Computed values

* BaCuF4 in #36, under biaxial strain of +1.5% in the (001) plane: DFT-PBE average volume per atom 15 Å³/atom; vs observed: unstrained BaCuF4 (Cmc21): volume = 14.46 Å³/atom (diffraction)
* Ga2NP in Cm, -1% uniaxial strain along [100]: DFT-PBEsol average volume per atom 15 Å³/atom